crystal  symmetry  measured  method  electronic contribution to the dielectric constant from r2SCAN
OsIrSiP7  Pc  -  r²SCAN  15.35
As2O5  P41212  -  r²SCAN  3.37
GeOsSe  Pmn21  -  r²SCAN  17.34
BaHfSe3  Pnma  -  r²SCAN  8.51
chalcopyrite zinc tin phosphide  I-42d  electronic permittivity 8.08 (chalcopyrite, 300 K)  r²SCAN  10.53
orthorhombic lanthanum tantalate  -  LaTaO4 (monoclinic P21/c): electronic permittivity 4.63 (ceramic, 300 K, infrared reflectivity fit)  r²SCAN  4.69
Al6AsP5  C2  -  r²SCAN  7.47
CdInAsTe  Pmn2_1  -  r²SCAN  10.41